DFT results

According to rev-vdW-DF2, AgCrP2S6 (P2/c) (remark: not the ground state) has a magnetization M of 0.3 μ_B/atom.
According to WC, CuMn2Se4 (Fd-3m) (↑↑↓↓ spin order) has a magnetization M of 0.0 μ_B/atom.
According to r2SCAN meta-GGA, Sr3Cu2Fe2O5S2 (I4/mmm) has a magnetization M of 0.7 μ_B/atom.
According to PBEsol+SOC, Cd6Co (R-3) has a magnetization M of 0.1 μ_B/atom.
At the HSE06 hybrid DFT level, CrFI2 (Immm) shows a magnetization M of 0.8 μ_B/atom.
At the optPBE-vdW level, HfCo2P2 (I4/mmm) shows a magnetization M of 0.2 μ_B/atom.
According to DFT (PBEsol), HMnOI (Pmc21) (-3% biaxial strain in the (010) plane) has a magnetization M of 0.0 μ_B/atom.
At the BEEF-vdW level, LiSmPd2P2 (P-3m1) (uniaxially strained by +2.4% along [1-100]) shows a magnetization M of 0.9 μ_B/atom.
According to r2SCAN meta-GGA, Cu2MnTiS4 (Fmm2) has a magnetization M of 0.0 μ_B/atom.
According to DFT (PBEsol), VFeCoNi (Pmmm) (at 3 GPa) (remark: doubtful: the cells may be in different spin or electronic states, so their differences needn't come from the stated change) has a magnetization M of 0.4 μ_B/atom.
At the DFT (PBEsol) level, MnAl (P4/mmm) (-1.5% uniaxial strain along [110]) shows a magnetization M of 1.1 μ_B/atom.
At the HSE06 hybrid DFT level, Tl3MnCl5 (I4/mcm) shows a magnetization M of 0.6 μ_B/atom.
According to DFT (PBEsol), Fe7Pb (I4/mmm) has a magnetization M of 2.0 μ_B/atom.
According to HSE06 hybrid DFT, Cs2CoH4 (I4/mmm) has a magnetization M of 0.1 μ_B/atom.
At the DFT-LDA level, HfZrVS6 (P312) shows a magnetization M of 0.1 μ_B/atom.
At the DFT (PBEsol) level, CoPtAl2 (P2_1) (uniaxially strained by -1.5% along [100]) shows a magnetization M of 0.1 μ_B/atom.
According to rVV10, Fe2As2N3Br3 (P1) (constrained to the Fe2P2N3Br3 lattice) has a magnetization M of 0.0 μ_B/atom.
At the r2SCAN+SOC level, TiCoCuIr (F-43m) (remark: doubtful) shows a magnetization M of 0.3 μ_B/atom.
In the lab, FeCo2Ga (Fm-3m) at ambient pressure shows a saturation moment per atom of 1.292 μB. At the LAK level, Heusler FeCo2Ga (at 6 GPa) shows a magnetization M of 1.4 μ_B/atom.
At the rVV10 level, Ti3Cu2In3 (P-62m) (+1.6% biaxial strain in the (0001) plane) shows a magnetization M of 0.0 μ_B/atom.
According to r2SCAN meta-GGA, CoAg5Al (I4mm) has a magnetization M of 0.3 μ_B/atom.
At the DFT (PBEsol) level, Co2PdMn4 (I4mm) (remark: not the ground state; doubtful) shows a magnetization M of 0.2 μ_B/atom.
According to rSCAN, NaBaVF6 (P312) has a magnetization M of 0.2 μ_B/atom.
According to DFT (PBEsol), RhNi3Cu4 (I4/mmm) has a magnetization M of 0.2 μ_B/atom.
At the AM05 level, MnCu2TeO6 (R3) shows a magnetization M of 0.3 μ_B/atom.
At the EV93 level, InMn2Rh3 (P4/mmm) (+0.8% uniaxial strain along [001]) shows a magnetization M of 1.4 μ_B/atom.
According to DFT (PBEsol), Fe2AlGe (Fmm2) has a magnetization M of 0.0 μ_B/atom.
According to r2SCAN meta-GGA, Ag2CoSiTe4 (I-42m) (under biaxial strain of +2.4% in the (001) plane, other dimensions fixed) has a magnetization M of 0.4 μ_B/atom.
At the DFT (PBEsol) level, AcCuTeO6 (P312) shows a magnetization M of 0.2 μ_B/atom.
According to WC, AgFeO2 (P6_3/mmc) (↑↑↓↓ spin order) has a magnetization M of 0.0 μ_B/atom.
According to r2SCAN meta-GGA, CsCl-type MnPd (-2.4% biaxial strain parallel to (001)) (remark: not the ground state) has a magnetization M of 2.3 μ_B/atom.
According to DFT (PBEsol), Fe6PtPdNi2 (P4mm) has a magnetization M of 1.8 μ_B/atom.